Calculated properties

Crystal  Symmetry  Case  Functional  Result  experimental value
MoPt2-type WPt2  -  at 4 GPa  HISS  computed band gap E_g 0.00 eV  -
trigonal Cs2PtC2  P-3m1  -  rMS-RPBEl  cell volume per atom 31.4 Å3/atom  volume = 28.71 Å³/atom (diffraction)